Calculations on Li3GaN2 in Ia-3 (-1% biaxial strain in the (110) plane) with DFT (r2SCAN) yield a calculated minimum direct energy gap of 3.118 eV. Experiment gives unstrained Li3GaN2 (Ia-3) an optical gap of 4.15 eV (optical absorbance).
With DFT (LDA), we obtain for tetragonal AuInGeSe4 in No. 82 a calculated minimum direct energy gap of 0.407 eV.
Calculations on monoclinic ordered Mg0.25Zn0.75O in No. 6 (+1.5% [001] uniaxial strain) with WC yield a calculated minimum direct energy gap of 1.258 eV. Measurements on Mg0.25Zn0.75O (alloy, wurtzite, P63mc) find a band gap of 3.8 eV (film, 300 K, optical absorption).
With DFT (r2SCAN), we obtain for monoclinic C14H14I6Sn in No. 9 a calculated minimum direct energy gap of 0.929 eV.
With HSE03, we obtain for monoclinic InBNP in No. 12 a calculated minimum direct energy gap of 2.034 eV and a mh* (harmonic average over directions) of 0.423 mₑ.
Calculations on orthorhombic Li3ReO4 in No. 44 with TASK yield a calculated minimum direct energy gap of 1.802 eV.
Calculations on tetragonal thallium indium ditelluride in No. 140 (-2% biaxial strain parallel to (100)) with DFT-PBEsol (remark: doubtful: the gap is so narrow that the bands may be crossed or inverted) yield a calculated minimum direct energy gap of 0.273 eV.
With MN12-SX, we obtain for CB4Cl6O in R3m a calculated minimum direct energy gap of 5.545 eV.
With hybrid DFT (HSE06), we obtain for rhombohedral In2PbMgCl6 in No. 148 a calculated minimum direct energy gap of 3.623 eV.
Calculations on delafossite InAgO2 (shear strain of +3.38% between the [1-100] and [11-20] directions) with hybrid DFT (HSE06) yield a calculated minimum direct energy gap of 2.507 eV, a strain energy per atom of 2.950 meV/atom and a shear stress of 1.839 GPa. Experiment gives unstrained InAgO2 (3-layer polytype, R-3m) a smallest direct gap of 3.0 eV (powder, diffuse reflectance).
With hybrid DFT (HSE06), we obtain for rhombohedral ordered Sn0.4Ge0.6Te in No. 166 a calculated minimum direct energy gap of 0.230 eV.
With hybrid DFT (HSE06), we obtain for tetragonal Al4BP5 in No. 119 a calculated minimum direct energy gap of 1.818 eV.
Calculations on InAl5P6 in C222 with DFT (r2SCAN) yield a calculated minimum direct energy gap of 1.976 eV.
Calculations on Mg2Cu4SiGeS6Se2 in Cm (at 10 GPa) with hybrid DFT (HSE06) yield a calculated minimum direct energy gap of 2.485 eV and a mh* (harmonic average over directions) of 0.565 mₑ.
Calculations on tetragonal MgSn5O6 in No. 99 (under an applied pressure of 4.5 GPa) with HSE06@PBE yield a calculated minimum direct energy gap of 2.023 eV.
With r²SCANh, we obtain for tetragonal CuGa2SbS2 in No. 119 a calculated minimum direct energy gap of 0.273 eV.